r2SCAN+rVV10 run on InNiRhZr [F-43m, No. 216] finished: theoretical band gap = 0.00 eV
evGW0@r2SCAN run on orthorhombic CdP2, -0.5% axial strain in the [010] direction finished: theoretical band gap = 2.19 eV; vs expt.: unstrained CdP2 (P43212): band gap 2.06 eV (single crystal, 300 K)
DFT (PBEsol) run on TiIrAg2 [P4/mmm] finished: theoretical band gap = 0.00 eV
hybrid DFT (HSE06) run on B3 MgSe, (111) biaxial strain, ε_∥ = +2.4%, ε_⊥ = 0 finished: theoretical band gap = 3.33 eV; vs expt.: unstrained MgSe (zinc blende, F-43m): band gap 4.05 eV (300 K)